Relaxed structures from a DFT study of interstitial Au in InP (F-43m)

They can include metastable forms, forms that only their symmetry keeps from distorting, and reference structures, such as a clean host or a free molecule. Many lattices were held, and may come from another functional.

A supercell with the defect (1 Au, 32 In and 32 P atoms, charge +1), relaxed in r2SCAN:
65
Lattice="0 11.8937 0 -11.8937 0 0 0 0 11.8937" pbc="T T T"
In -0.034 0.002 0.004
In -8.924 3.006 0.004
In -2.964 2.996 0.002
In -0.025 5.935 0.003
In -5.754 0.052 0.054
In -8.974 8.725 0.054
P -10.392 1.474 1.472
P -7.44 4.476 1.496
P -1.481 4.456 1.497
P -4.426 7.401 1.453
P -1.5 10.415 1.496
P -4.42 1.562 1.56
P -10.48 7.396 1.56
P -7.408 10.383 1.556
In -8.924 0.002 3.008
In -2.964 0.001 2.998
In -11.881 2.959 2.96
In -5.974 3.011 3.013
In -8.923 5.936 2.998
In -2.964 5.935 2.986
In -5.87 8.841 2.986
In -0.04 8.945 3.013
P -7.44 1.498 4.473
P -1.481 1.5 4.454
P -10.418 4.456 4.454
P -4.462 4.481 4.48
P -7.427 7.432 4.453
P -1.506 7.438 4.479
P -10.416 10.415 4.473
P -4.457 10.402 4.453
In -0.024 0.001 5.938
In -8.923 2.996 5.937
In -2.964 2.984 5.938
In -0.012 5.936 5.938
In -8.918 8.918 5.924
In -5.946 11.889 5.924
In -5.947 5.965 5.966
In -2.993 8.919 5.966
P -4.426 1.455 7.399
P -10.48 1.562 7.394
P -7.427 4.456 7.43
P -1.506 4.481 7.436
P -10.373 7.401 7.399
P -7.432 10.407 7.404
P -1.48 10.402 7.43
P -4.489 7.465 7.463
In -8.974 0.052 8.728
In -5.87 2.984 8.843
In -0.012 8.841 8.843
In -0.04 3.011 8.947
In -8.918 5.922 8.92
In -2.993 5.965 8.921
In -2.95 11.889 8.919
In -5.979 8.95 8.952
P -1.5 1.498 10.413
P -7.408 1.558 10.382
P -10.416 4.475 10.413
P -4.457 4.455 10.4
P -7.431 7.406 10.405
P -1.48 7.432 10.4
P -10.476 10.383 10.382
P -4.431 10.407 10.405
Au -8.379 11.352 11.352
In -5.946 5.922 11.892
In -2.95 8.918 11.891

A supercell with the defect (1 Au, 108 In and 108 P atoms, charge +1), relaxed in r2SCAN:
217
Lattice="0 17.8406 0 -17.8406 0 0 0 0 17.8406" pbc="T T T"
In -11.693 0.047 0.048
In -5.94 0.004 0.004
In -0.041 0.004 0.006
In -14.872 3.014 0.004
In -2.985 2.986 0.008
In -11.895 5.954 0.001
In -5.942 5.955 0.001
In -0.012 5.959 0.008
In -14.871 8.914 0.004
In -8.914 8.915 0.001
In -2.982 8.915 0.001
In -11.883 11.86 0.001
In -5.942 11.887 0.001
In -14.916 14.664 0.049
In -8.886 14.857 0.001
In -2.981 14.869 0.002
P -16.346 1.479 1.479
P -4.464 1.492 1.492
P -13.383 4.479 1.497
P -7.424 4.475 1.495
P -1.486 4.46 1.49
P -16.359 7.437 1.492
P -10.405 7.434 1.486
P -4.458 7.43 1.492
P -13.383 10.399 1.491
P -7.424 10.398 1.485
P -1.503 10.396 1.495
P -10.378 13.352 1.465
P -4.461 13.378 1.487
P -7.426 16.356 1.491
P -1.506 16.356 1.498
P -10.352 1.556 1.556
P -16.424 13.324 1.557
P -13.358 16.327 1.558
In -14.873 0.004 3.014
In -2.986 0.008 2.986
In -17.838 2.97 2.971
In -11.916 3.007 3.007
In -5.946 2.98 2.98
In -2.972 5.945 2.979
In -14.875 5.959 2.986
In -8.92 5.954 2.979
In -11.891 8.914 2.978
In -5.942 8.915 2.979
In -0.007 8.918 2.98
In -14.862 11.863 3.001
In -8.902 11.875 2.98
In -2.981 11.893 2.979
In -11.819 14.792 3.005
In -5.941 14.864 2.978
In -0.034 14.888 3.008
In -8.891 17.835 3
P -13.383 1.497 4.479
P -7.424 1.495 4.475
P -1.487 1.491 4.46
P -16.358 4.46 4.46
P -10.404 4.475 4.475
P -4.461 4.464 4.464
P -13.38 7.437 4.466
P -7.434 7.436 4.464
P -1.491 7.434 4.464
P -16.363 10.396 4.476
P -10.405 10.404 4.46
P -4.463 10.407 4.465
P -13.383 13.375 4.467
P -7.431 13.379 4.46
P -1.502 13.377 4.475
P -16.365 16.356 4.479
P -10.402 16.356 4.466
P -4.464 16.354 4.466
In -2.973 2.979 5.946
In -0.005 5.945 5.946
In -11.895 0.001 5.954
In -5.942 0.001 5.955
In -0.013 0.008 5.959
In -14.875 2.986 5.959
In -8.92 2.979 5.954
In -11.893 5.959 5.959
In -5.948 5.951 5.95
In -14.868 8.915 5.955
In -8.918 8.922 5.952
In -2.977 8.921 5.951
In -11.889 11.885 5.953
In -5.948 11.892 5.952
In -0.006 11.893 5.955
In -14.869 14.869 5.954
In -8.911 14.863 5.953
In -2.985 14.867 5.959
P -16.359 1.492 7.437
P -10.405 1.486 7.434
P -4.458 1.492 7.431
P -13.38 4.466 7.437
P -7.433 4.464 7.436
P -1.491 4.464 7.434
P -16.359 7.43 7.431
P -10.406 7.442 7.442
P -4.463 7.436 7.436
P -13.38 10.404 7.434
P -7.435 10.409 7.437
P -1.491 10.407 7.437
P -16.354 13.378 7.434
P -10.403 13.377 7.431
P -4.468 13.379 7.441
P -13.381 16.354 7.435
P -7.43 16.353 7.434
P -1.493 16.354 7.437
In -14.871 0.004 8.914
In -8.914 0.001 8.915
In -2.982 0.001 8.915
In -11.89 2.978 8.914
In -5.942 2.979 8.915
In -0.007 2.98 8.919
In -14.868 5.955 8.915
In -8.918 5.952 8.921
In -2.977 5.95 8.921
In -11.891 8.928 8.927
In -5.948 8.922 8.922
In -0.005 8.915 8.915
In -14.868 11.887 8.915
In -8.919 11.893 8.924
In -2.978 11.892 8.921
In -11.889 14.863 8.912
In -5.953 14.865 8.927
In -0.005 14.864 8.915
P -13.382 1.491 10.399
P -7.424 1.485 10.398
P -1.502 1.495 10.397
P -16.362 4.475 10.397
P -10.405 4.461 10.404
P -4.463 4.464 10.407
P -13.38 7.435 10.403
P -7.435 7.438 10.408
P -1.491 7.436 10.407
P -16.352 10.398 10.397
P -10.408 10.415 10.414
P -4.464 10.409 10.408
P -13.374 13.372 10.395
P -7.44 13.382 10.414
P -1.487 13.379 10.404
P -10.399 16.348 10.395
P -16.358 16.356 10.399
P -4.461 16.353 10.403
In -11.883 0.001 11.86
In -5.941 0.001 11.887
In -14.861 3 11.864
In -8.901 2.981 11.875
In -2.98 2.979 11.894
In -11.889 5.954 11.884
In -5.947 5.952 11.891
In -0.005 5.954 11.893
In -14.868 8.915 11.887
In -8.919 8.925 11.892
In -2.978 8.922 11.892
In -11.892 11.9 11.9
In -5.951 11.893 11.893
In -0.007 11.875 11.875
In -14.868 14.857 11.86
In -8.926 14.866 11.899
In -2.98 14.863 11.885
In -0.027 17.834 11.864
P -16.423 1.556 13.326
P -13.373 16.347 13.343
P -10.378 1.466 13.351
P -4.46 1.486 13.379
P -13.382 4.467 13.375
P -7.43 4.461 13.378
P -1.501 4.475 13.378
P -16.353 7.434 13.378
P -10.403 7.431 13.376
P -4.468 7.442 13.379
P -13.374 10.395 13.372
P -7.441 10.415 13.381
P -1.487 10.404 13.379
P -16.332 13.352 13.352
P -10.424 13.399 13.398
P -4.457 13.377 13.377
P -7.421 16.348 13.372
P -1.493 16.356 13.375
In -14.915 0.047 14.666
In -11.818 3.006 14.792
In -0.031 14.792 14.792
In -8.887 0.001 14.856
In -2.98 0.001 14.869
In -5.941 2.978 14.864
In -0.034 3.007 14.889
In -14.869 5.954 14.869
In -8.911 5.954 14.862
In -2.986 5.959 14.867
In -11.889 8.912 14.862
In -5.954 8.928 14.864
In -0.005 8.914 14.864
In -14.868 11.86 14.856
In -8.926 11.9 14.866
In -2.98 11.885 14.863
In -11.914 14.887 14.887
In -5.939 14.863 14.863
P -13.355 1.558 16.328
P -10.399 10.395 16.347
P -13.373 13.343 16.347
P -7.421 13.372 16.347
P -16.424 16.327 16.331
P -10.369 16.347 16.347
P -7.426 1.491 16.356
P -1.505 1.497 16.356
P -16.364 4.48 16.356
P -10.401 4.467 16.355
P -4.463 4.466 16.353
P -13.38 7.436 16.354
P -7.43 7.435 16.353
P -1.493 7.437 16.354
P -16.358 10.399 16.356
P -4.461 10.404 16.353
P -1.493 13.375 16.356
P -4.462 16.354 16.354
Au -14.323 17.299 17.298
In -8.891 3 17.834
In -0.028 11.863 17.835

A supercell with the defect (1 Au, 32 In and 32 P atoms, charge +1), relaxed in HSE06 with r2SCAN's correction to the forces for the k-mesh:
65
Lattice="0 11.8446 0 -11.8446 0 0 0 0 11.8446" pbc="T T T"
In -0.037 0.002 0.003
In -8.886 2.996 0.003
In -2.952 2.981 0.001
In -0.022 5.911 0.002
In -5.736 0.05 0.05
In -8.934 8.694 0.051
P -4.409 7.373 1.45
P -10.35 1.468 1.467
P -4.402 1.55 1.549
P -1.475 4.437 1.489
P -7.407 4.456 1.49
P -10.432 7.365 1.549
P -1.493 10.37 1.49
P -7.376 10.338 1.555
In -8.886 0.001 2.998
In -11.834 2.948 2.95
In -5.946 2.996 2.997
In -8.885 5.911 2.983
In -2.951 5.911 2.971
In -5.844 8.803 2.982
In -0.037 8.905 2.998
In -2.952 11.843 2.984
P -1.474 1.49 4.436
P -10.373 4.437 4.435
P -7.398 7.4 4.437
P -4.438 10.36 4.438
P -7.407 1.492 4.454
P -4.442 4.46 4.458
P -1.497 7.405 4.458
P -10.374 10.37 4.454
In -0.022 -0.001 5.913
In -8.885 2.982 5.912
In -2.951 2.969 5.912
In -5.922 5.936 5.937
In -0.009 5.911 5.912
In -8.882 8.882 5.902
In -2.977 8.881 5.938
In -5.922 11.841 5.902
P -4.41 1.452 7.371
P -10.432 1.55 7.364
P -7.398 4.439 7.398
P -1.497 4.46 7.403
P -10.333 7.373 7.371
P -4.466 7.428 7.427
P -7.4 10.363 7.377
P -1.476 10.36 7.398
In -8.933 0.051 8.698
In -5.843 2.982 8.804
In -0.021 8.803 8.805
In -0.036 2.996 8.907
In -8.882 5.901 8.883
In -2.976 5.936 8.883
In -5.948 8.907 8.909
In -2.941 11.841 8.883
P -7.374 1.558 10.336
P -10.438 10.338 10.337
P -1.493 1.492 10.368
P -4.437 4.439 10.359
P -10.373 4.456 10.368
P -7.4 7.378 10.361
P -1.476 7.4 10.359
P -4.415 10.363 10.361
Au -8.379 11.34 11.34
In -5.922 5.901 11.843
In -2.941 8.882 11.843

A supercell with the defect (1 Au, 32 In and 32 P atoms, charge +1), relaxed in PBEsol with r2SCAN's correction to the forces for the k-mesh:
65
Lattice="0 11.8636 0 -11.8636 0 0 0 0 11.8636" pbc="T T T"
In -5.748 0.048 0.05
In -8.897 2.997 0
In -2.958 2.985 0.003
In -0.022 5.921 0.005
In -8.947 8.712 0.049
P -4.413 7.381 1.447
P -10.361 1.466 1.464
P -1.476 4.442 1.493
P -7.42 4.464 1.492
P -7.385 10.353 1.546
P -1.494 10.39 1.492
P -4.413 1.558 1.555
P -10.454 7.381 1.555
In -2.958 0.001 2.987
In -11.848 2.947 2.95
In -5.958 3.004 3.007
In -8.903 5.922 2.987
In -2.955 5.92 2.976
In -5.852 8.813 2.983
In -0.041 8.923 3.007
In -8.896 11.86 2.996
P -1.476 1.494 4.442
P -10.391 4.443 4.441
P -7.411 7.412 4.443
P -4.445 10.377 4.442
P -7.421 1.493 4.461
P -4.45 4.47 4.468
P -1.502 7.418 4.468
P -10.389 10.389 4.46
In -0.021 0.002 5.924
In -8.901 2.986 5.923
In -2.955 2.976 5.922
In -0.01 5.92 5.921
In -8.896 8.898 5.91
In -5.933 11.859 5.909
In -5.933 5.949 5.95
In -2.985 8.896 5.951
P -4.413 1.449 7.379
P -10.453 1.558 7.379
P -7.41 4.444 7.411
P -1.501 4.471 7.416
P -10.344 7.381 7.379
P -4.477 7.444 7.443
P -7.411 10.38 7.387
P -1.476 10.377 7.41
In -8.947 0.049 8.715
In -5.851 2.979 8.817
In -0.017 8.814 8.817
In -0.04 3.004 8.925
In -8.895 5.907 8.899
In -2.984 5.949 8.899
In -5.962 8.926 8.927
In -2.943 11.859 8.898
P -7.386 1.549 10.353
P -1.495 1.493 10.387
P -4.445 4.444 10.375
P -10.39 4.463 10.387
P -7.411 7.389 10.377
P -1.476 7.412 10.377
P -10.444 10.353 10.351
P -4.421 10.379 10.377
Au -8.408 11.372 11.374
In -5.933 5.908 11.861
In -2.943 8.898 11.862
In -0.03 11.861 11.862
